DFT results

- ordered inverse spinel lithium iron(II) chloride: DFT (r2SCAN) mean atomic volume 19.9 Å^3/atom
- Y3Sc3RuPd2 (P-62m): DFT (PBE) mean atomic volume 22.7 Å^3/atom
- ScZrAl2 (P4/mmm): DFT (r2SCAN) formation energy per atom -0.46 eV per atom
- Na2LaBiS4 (I-4m2): HSE06 with spin-orbit coupling calculated electronic band gap 0.38 eV
- IrSeI (P42/mmc): r2SCAN+D4 mean atomic volume 25.9 Å^3/atom
- Tl3CuMn2S4 (Cm): DFT (r2SCAN) highest magnetic moment on any atom 3.96 Bohr magnetons, magnetization 0.00 T, FM stabilisation energy against the most favourable competing order -155 meV per magnetic atom
- Cr2GeC MAX phase (P63/mmc): DFT (PBE) crystallographic density Dx 6.94 g/cc, formation energy with respect to competing phases 0 meV atom⁻¹, E_coh 5.05 eV per atom, D(EF) 0.58 per eV per atom; vs lab value: density 6.86 g/cm³ (H-phase, x-ray density)
- lead fluoride (Fm-3m): r2SCAN+rVV10 formation energy per atom -2.59 eV per atom; vs lab value: formation enthalpy -675.99 kJ/mol, or -2.3354 eV/atom (beta, 298.15 K)
- MnThV2O8 (I-4m2): r2SCAN+U mean atomic volume 13.6 Å^3/atom
- Nb5B12 (P6/mmm): DFT (PBE) mean atomic volume 9.6 Å^3/atom
- Tl2PtAs2S6 (P-3): rev-vdW-DF2 crystallographic density Dx 5.99 g/cc, formation energy with respect to competing phases 18 meV atom⁻¹
- MnFeF6 (C2): r2SCAN+U current spin polarization along the optimal direction 0.0 %, largest altermagnetic band splitting 0.00 eV, avg. altermagnetic splitting ΔE_avg 0.000 eV, stabilization energy of the best altermagnetic state over the best non-altermagnetic state -13.2 meV per magnetic atom
- La(SO4)I (P-1): BEEF-vdW crystallographic density Dx 4.58 g/cc
- TiCo2Ni (P4/mmm): DFT (r2SCAN) formation energy per atom -0.27 eV per atom
- Cs3Rb3Au2(N3)4 (C2/m): r2SCAN+rVV10 crystallographic density Dx 4.59 g/cc, E_coh 3.74 eV per atom
- NaZnGa (Imma): DFT (r2SCAN) net magnetic moment μ 0.00 μB per atom
- La3SnSe3 (C2): hybrid DFT (HSE06) calculated smallest valence-to-conduction band separation at the same k-point 0.53 eV
- CsK2YCl6 (Fm-3m): hybrid DFT (HSE06) calculated smallest valence-to-conduction band separation at the same k-point 5.59 eV
- TiReGe (P4/nmm): DFT (r2SCAN) calculated electronic band gap 0.00 eV
- MgMnIrO6 (P312): DFT (r2SCAN) crystallographic density Dx 6.46 g/cc, formation energy with respect to competing phases 56 meV atom⁻¹, E_coh 4.87 eV per atom
- NiHPO4·H2O (Cmc21): r2SCAN+U calculated electronic band gap 4.43 eV
- Rb2MgCrF6 (Pmc21): r2SCAN+U mean atomic volume 14.3 Å^3/atom
- beryllium sulfate (I-43d): DFT (r2SCAN) crystallographic density Dx 2.38 g/cc, formation energy with respect to competing phases 28 meV atom⁻¹, E_coh 4.97 eV per atom; vs lab value: BeSO4 (α, tetragonal, I-4): density 2.44 g/cm³
- In2BrCl (Amm2): r2SCAN+rVV10 formation energy per atom -0.87 eV per atom
- Rh2O3 (Pbca): DFT (r2SCAN) net magnetic moment μ 0.00 μB per atom
- RbCaAsO4 (Cmcm): DFT (r2SCAN) formation energy per atom -2.23 eV per atom
- Bi3SbF12 (Pm): DFT (r2SCAN) mean atomic volume 14.1 Å^3/atom
- cubic potassium tantalate: DFT (r2SCAN) crystallographic density Dx 7.01 g/cc, formation energy with respect to competing phases -98 meV atom⁻¹, E_coh 6.37 eV per atom; vs lab value: density 7.015 g/cm³ (cubic, single crystal)
- Mn2Co5P (P4/mmm): DFT (r2SCAN) mean atomic volume 11.2 Å^3/atom
- tetragonal perovskite PbVO3: r2SCAN+rVV10 formation energy per atom -2.17 eV per atom
- Ca3BN3 (P4/mmm): DFT (PBE) mean atomic volume 14.8 Å^3/atom; vs lab value: volume 14.78 Å³/atom (diffraction)
- Sc6Be16Si7 (P-6): DFT (r2SCAN) formation energy per atom -0.35 eV per atom